According to BEEF-vdW, the (10-10) surface of CaAgBi in P63mc (12.5 Å film) (remark: doubtful: it includes the strain energy of another functional's geometry) has a γ_surf of 0.7 J m⁻². At the r²SCAN level, AlCo2Ti in P4/mmm, tetragonal shows a mean density of states in a window of roughly ±0.4 eV centred on E_F of 0.320 states/eV per atom, a DOS spin polarization near E_F of 85.07 % and a maximum local spin moment of 0.873 μ_B. In experiments on AlCo2Ti (Fm-3m), the ordered moment is 0.35 μB (for Co). According to r²SCAN+rVV10, CoTi in Cmcm, orthorhombic has a formation energy of -0.3 eV per atom. Measurements on CoTi (Pm-3m) find a formation enthalpy of -82.6 kJ/mol (298 K, direct synthesis calorimetry). According to WC, the Co_Cu defect in NbCu3S3Se in R3m, rhombohedral (1 in 12) (remark: doubtful: it includes the strain energy of another functional's geometry) has a substitution energy of 0.7 eV.